{"compound": "gas-phase reaction SiCl2 → SiCl + Cl", "method": "PBE0-D3(BJ)", "bond dissociation enthalpy at 298 K [kJ/mol]": 430.3, "molar reaction entropy Δ_rS_m at 298 K and 1 bar [J/(mol K)]": 121}
{"compound": "c-silicon", "system": "platinum at a substitutional site, charge +1, spin 1/2, about C3v symmetry, nucleus: Pt with 4 Si at 2.36 to 2.37 Å, part of the defect, 2.37 Å from the atom with the most spin", "method": "PBEsol on HSE06 geometries", "remark": "transition-metal guests' couplings missed their lab check; the orbital term is left out, and may be large", "anisotropic ¹⁹⁵Pt hyperfine coupling constant b (A∥ = a + 2b) [MHz]": 214}
{"compound": "amorphous InGaZnO4 of low density (4.75 g/cm³)", "system": "O atom (bonded to 2 In and 1 Ga; 2.47 Å from the defect) at interstitial H (charge -1; as a hydroxyl; nearest metals Ga at 2.4 Å, Zn at 2.6 Å, In at 2.8 Å, Zn at 3.3 Å and Zn at 3.4 Å)", "method": "r2SCAN meta-GGA", "remark": "not checked against measurements; a learned potential made the glass; metals trap two of the electrons, and in HSE06 such forms are almost never as stable as charge +1; includes a lasting rearrangement of the glass; without the cell's charged background, about 0.2 eV higher per unit of positive charge; with the core hole its sign may differ", "O 1s binding energy shift in the initial-state approximation, relative to the O mean in the pristine film [eV]": -0.63, "initial-state O 1s core-level binding energy shift relative to the same atom in the defect-free structure [eV]": -0.32}
{"compound": "acetylacetonate adsorbates on iridium (211)", "system": "1.09 nm² cell, acac: acetylacetonate", "method": "rev-vdW-DF2", "remark": "not checked against measurements", "Ē_f per adsorbate (θ = 0.9 nm⁻², zero of energy: CH4(g), H2O(g), H2(g)) [eV]": 3.18, "Ē_f per adsorbate (θ = 1.8 nm⁻², zero of energy: CH4(g), H2O(g), H2(g)) [eV]": 3.24, "Ē_f per adsorbate (θ = 2.7 nm⁻², zero of energy: CH4(g), H2O(g), H2(g)) [eV]": 3.60, "Ē_f per adsorbate (θ = 3.7 nm⁻², zero of energy: CH4(g), H2O(g), H2(g)) [eV]": 4.20}
{"compound": "second TS in the Si-O bond-breaking reaction of the SiO2 model cluster Si(OH)F2-OSiH3 with OH⁻(aq)", "system": "3 further explicit waters, etchant at 1 mol/L, associative path; at this point: Si-O breaks", "method": "B3LYP-D4/C-PCM", "distance between the central Si and the leaving O [angstrom]": 2.563, "abs(ν_imag) [1/cm]": 106}
{"compound": "cubic gallium arsenide", "system": "phosphorus substitutional on gallium, charge state +1, 1 unpaired electron, free-carrier scattering neglected, defect concentration 1 × 10²⁰ cm⁻³", "method": "r²SCAN + T-matrix and Boltzmann transport", "remark": "this method missed its lab check on dopants that give free carriers; the defect's scattering is probably a little low; leaves out scattering by the defect's spin or reorientation", "phonon thermal conductivity at 200 K [W/(m·K)]": 22.8, "phonon thermal conductivity at 400 K [W/(m·K)]": 14.3, "phonon thermal conductivity at 600 K [W/(m·K)]": 10.5}
{"compound": "loss of iodine to the surface, cyclo[CH(SiI)CHCHCHCH]* → cyclo[CH(Si)CHCHCHCH]* + I*, on Ru/Si-terminated CsCl-type RuSi(110)", "method": "harmonic transition-state theory on r²SCAN+rVV10//rev-vdW-DF2", "remark": "the same calculation in rev-vdW-DF2 missed its lab check on barriers; close to its periodic image, so may depend on the cell's size; the barrier may be far too high, as the path may not begin at the reactant's lowest pose; DFT didn't follow the whole path", "log10 of the forward rate constant in s⁻¹ at 200 °C": 7.4, "log10 of the forward rate constant in s⁻¹ at 300 °C": 8.3, "log10 of the forward rate constant in s⁻¹ at 400 °C": 8.9, "lg(k_rev/s⁻¹) at 300 °C, site-normalised, unit coverages": 8.9}
{"compound": "the gas-phase dissociative ionization e⁻ + TiI3 → TiI2 + I⁺ + 2 e⁻", "method": "CCSD(T)//ωB97X-D3(BJ)", "remark": "not checked against measurements; some of this molecule's thresholds have a large triples correction; includes a large, rough spin-orbit shift", "reaction threshold energy from thermochemistry at 0 K [eV]": 13.19}
{"compound": "gas-phase dissociation BMe2(NMe3) → BMe(NMe3) + CH3", "method": "ωB97M-V//ωB97X-D3(BJ)", "remark": "not checked against measurements", "bond cleavage energy at 0 K [eV]": 3.62}
{"compound": "WF6 adsorbed on amorphous SiO2 with 4.1 OH per nm²", "system": "coverage 0.69 per nm², intact", "method": "r²SCAN+rVV10", "remark": "one small patch, and a learned potential made the glass; the surface is metastable, as it has a lower form; at best metastable, as a reacted form is lower in r2SCAN+rVV10", "deformation energy of the substrate [eV]": 0.01, "adsorbate preparation energy [eV]": 0.03, "adsorbate-surface interaction energy relative to the deformed fragments [eV]": -0.61, "nonlocal dispersion contribution to the adsorption energy [eV]": -0.32}
{"compound": "gaseous SiMeEt", "system": "name: ethyl(methyl)silicon", "method": "B2GP-PLYP-D3(BJ)//ωB97X-D3(BJ)", "adiabatic EA [eV]": 0.46}
{"compound": "3-layer stack of α-In2Se3 (fourfold side down) in AbBcA BaAcB AbBcA stacking", "system": "site letters run upward through the stack, cations lowercase and anions uppercase", "method": "rev-vdW-DF2", "remark": "not checked against measurements; rough, as the gap is nearly or fully closed", "distance between neighboring atomic planes at the interface of layers 1 and 2 from the bottom [angstrom]": 2.983, "distance between neighboring atomic planes at the interface of layers 2 and 3 from the bottom [angstrom]": 2.983}
{"compound": "half-Heusler MgNiBi", "system": "no grain boundaries, completely diffuse surface scattering, orientation average", "method": "r²SCAN + SOC + a Boltzmann size-effect model", "remark": "not checked against measurements; its bulk resistivity comes from a calculation that missed its lab check", "electrical resistivity as a 5 nm thin film at 295 K [μΩ·cm]": 24.2, "electrical resistivity as a 10 nm thin film at 295 K [μΩ·cm]": 18.1, "electrical resistivity as a 20 nm thin film at 295 K [μΩ·cm]": 14.9, "electrical resistivity as a 50 nm thin film at 295 K [μΩ·cm]": 12.9}
{"compound": "Sn_4 cluster on uncovered β-Mo2N(001)", "system": "unreacted adsorbed state", "method": "r²SCAN+rVV10", "remark": "this method missed its lab check; the slab's magnetism may be an artefact", "energy of the heaped or upright form less the flat-lying form [eV]": 0.87}
{"compound": "gas-phase ligand exchange between MoF6 and Si2H6 to form MoHF5 and SiH3SiH2F", "method": "ωB97X-D3(BJ)", "reaction entropy change ΔS at 298 K and a pressure of 1 bar [J/(mol K)]": 39.0, "ΔZPE_rxn [kJ/mol]": 4.8}
{"compound": "fcc nickel hydride", "method": "r2SCAN meta-GGA", "unit-cell parameter a [angstrom]": 3.679, "experimental value": "a = 3.74 Å (powder, 120 K, neutron diffraction)"}
{"compound": "reaction Ru(EtCp)(dmpd)* → Ru(EtCp)* + dmpd* on Ru(0001) precovered with 10.1 H per nm²", "system": "1.59 nm² cell, dmpd: 2,4-dimethylpentadienyl", "method": "rev-vdW-DF2", "remark": "this method missed its lab check on clean surfaces' barriers; the search may have missed a lower arrangement of the layer; only an estimate, as no saddle converged; further bonds break past the saddle", "barrier height from the adsorbed reactant to the transition state [eV]": 0.68}
{"compound": "the reactant complex of the gas-phase reaction Hf(CH3O)3Cp + SiH(OSiH3)3 → Hf(Si(OSiH3)3)(CH3O)2Cp + CH3OH", "system": "singlet; second reactant: a molecular model of a hydride; surface modeled: silica", "method": "ωB97X-D3(BJ)", "hafnium–oxygen distance for the bond that the reaction cleaves [angstrom]": 1.97, "Mayer bond order of the Hf–O bond broken in the reaction": 0.88, "hydrogen–silicon distance for the bond that the reaction cleaves [angstrom]": 1.47, "Mayer bond order of the H–Si bond broken in the reaction": 0.97, "Hf–Si separation for the bond created by the reaction [angstrom]": 3.41, "Mayer bond order for the hafnium–silicon bond established in the course of the reaction": 0.00}
{"compound": "ZrAl (CrB-type) (010) plane, Zr-terminated, no roughness or adsorbates", "system": "terminated with the top layer 0.96 Å above the next ((Al)) layer, (1×1) surface cell", "method": "r2SCAN meta-GGA", "Δd_12/d_12 [%]": -20.4}
{"compound": "amorphous Si3N4 film surface with NH2 and NH site densities of 4.3 and 4.3 nm⁻², respectively", "system": "reaction N-H* + MoF6 → N-MoF5* + HF, supercell area of 1.16 nm²", "method": "r²SCAN+rVV10", "remark": "its edge-sharing tetrahedra may be unusually reactive; one patch of a glass that a learned potential made; the slab has a lower form", "Mo–N bond length of the newly formed bond in the product [angstrom]": 1.89}
{"compound": "the gas-phase reaction MgCp(iBu) → MgCp + iBu", "method": "r²SCAN-D4//PBE0-D3(BJ)", "remark": "not checked against measurements", "bond dissociation enthalpy at 298 K [kJ/mol]": 226.5}
{"compound": "In on Hf's site near the interface of amorphous HfO2 on amorphous InGaZn4O7", "system": "0.7 Å into the amorphous HfO2 from interface 1, at a site bonded to 5 O", "method": "r2SCAN meta-GGA", "remark": "one site in one model; a metastable level in HSE06; the same calculation in HSE06 missed its lab check", "E_t − E_v (+1/0), a-InGaZn4O7 [eV]": 0.53, "E_t − E_v (0/-1), a-InGaZn4O7 [eV]": 0.66}
{"compound": "gas-phase ion-pair process e⁻ + Cu(O2CH)2 → Cu(O2CH)⁺ + O2CH⁻ + e⁻", "method": "B2GP-PLYP-D3(BJ)//ωB97X-D3(BJ)", "remark": "not checked against measurements", "reaction threshold energy from thermochemistry at 0 K [eV]": 9.22}
{"compound": "amorphous HfO2 with 6.7 OH per nm²", "system": "reaction O-[C6H11]* + Hf(NMe2)4 → O-Hf(NMe2)3* + [C6H11]NMe2 (Hf(NMe2)4 = tetrakis(dimethylamido)hafnium) at a full inhibitor layer of 3-hexyne (bound by hexyne + H* → C6H11*; 2.5 per nm²), 1.19 nm² cell", "method": "r²SCAN+rVV10", "remark": "an unconfirmed saddle; one patch of a glass that a learned potential made", "C–N distance between the reacting atoms in the transition state [angstrom]": 1.49, "Hf–O distance between the reacting atoms in the transition state [angstrom]": 2.11, "C–O distance between the reacting atoms in the transition state [angstrom]": 1.88, "Hf–N distance between the reacting atoms in the transition state [angstrom]": 2.37}